Formula	Symmetry	Case	Theory	Remark	Result	experimental value
3R-MoSe2	R3m	sheet, 3 layers	PBE+D3(BJ)	doubtful	electron affinity (EA) 4.1 eV	-
BiSbSe2Te	R3m	sheet, 1 layer	HSE06@PBE	doubtful	electron affinity (EA) 4.1 eV	-
Mo1 Pd1 S6 Ti1	Cm	-	PBE+D3(BJ)	-	V/N 18 Å³/atom	-
Hf1 Si4 Ta1	F222	-	PBEsol	-	D(E) averaged from about 0.4 eV below to about 0.4 eV above EF 0.244 states/eV per atom	-
Ba3 Nb2 O9 Sr1	P3̄m1	-	HSE06	-	calculated widest gap in the density of states around EF 4.467 eV; calculated E_gap (HOMO-LUMO) 4.467 eV	-
Ga3 Se1 Te2	C2/m	Fe(Ga) (next to 1 Ga, 2 Se and 1 Te), 1 in 18	PBE	doubtful: it includes the strain energy of another functional's geometry	ΔE_sub 2.2 eV	-
ordered Ge₀.₇₅Si₀.₂₅O₂	Cmmm	-	PBE	-	a-axis length 6.248 angstrom; cell length b 6.269 angstrom; length of lattice vector c 5.723 angstrom	-
rhombohedral GeSe	R3m	2D sheet, 2 layers	HSE06@PBE	-	calculated E_gap 1.5 eV	GeSe (Pnma): band gap = 1.26 eV (nanostructure, 4 layers, diffuse reflectance)
C6 Ge2 Si3 Sn1	P6̄2m	-	GFN1-xTB (tight binding)	doubtful	harmonic mean of the directional hole effective masses 0.870 mₑ	-
tetragonal PbO	-	2D sheet, 1 layer	PW91	-	electron affinity (EA) 2.0 eV	-
C2 Si1 Ti1(112̄0) slab	P6₃mc	4.8 Å film	PET-OMAD-S (machine-learned potential)	-	surface energy γ 2.0 J m⁻²	-
wurtzite SiC(101̄0) slab	-	13.3 Å film, hydrogen-capped	RPBE	doubtful: it includes the strain energy of another functional's geometry	excess energy per unit surface area vs. the bulk and free H₂ molecules -0.027 J m⁻²	-
Cu1 In1 O6 Sn2	R3	-	PBE	-	enthalpy of formation -1.3 eV/atom	-
C1 Ge3	P3m1	neutral V(Ge) (next to 3 C), 36-atom cell, Ge-rich	PBE+D3	doubtful: it includes the strain energy of another functional's geometry	defect formation enthalpy ΔHf 1.0 eV	-
Lu1 Nb1 O4(110) slab	I4₁/amd	7.6 Å film	r²SCAN	-	electron affinity (EA) 3.6 eV	-
CoAg2Cu	Ama2	-	PBEsol	-	calculated E_gap 0.0 eV	-
Co1 I2	P3̄m1	-	LDA	doubtful: it includes the strain energy of another functional's geometry	enthalpy of formation -0.3 eV/atom	formation enthalpy = -87.86 kJ/mol, or -0.30355 eV/atom (298 K)
LaFeSi	P4/nmm	-	PW91	-	calculated E_gap 0.0 eV	-
ordered PdTe₀.₅S₁.₅	P2₁	-	HSEsol	-	calculated E_gap 0.0 eV	-
As1 Ga2 In1 Sb2	P3m1	Se(Sb) (next to 1 Ga and 3 In), 1 in 8	r²SCAN	-	D(E) averaged from about 0.4 eV below to about 0.4 eV above EF 0.116 states/eV per atom	-
Na3As2PH18	P-3m1	-	PET-OMat-S (machine-learned potential)	-	bulk modulus K 19 GPa	-
Cd1 Cu1 Mg4 O6	P2/m	neutral V(O) (site 3 of 4), 24-atom cell	LDA	doubtful: the moment doesn't fit the electron count, so bands are partly filled on this k-mesh	net spin magnetization integrated over the cell 0.502 μB; max. atomic spin moment ms 0.193 μB	-
B1 Fe1(001) slab	Pnma	4.0 Å film	PBE	-	magnetization M 1.0 μ_B/atom	-
diaboleite (H₄Pb₂CuO₄Cl₂)	-	-	PBEsol	-	calculated widest gap in the density of states around EF 0.965 eV; calculated E_gap (HOMO-LUMO) 0.183 eV	-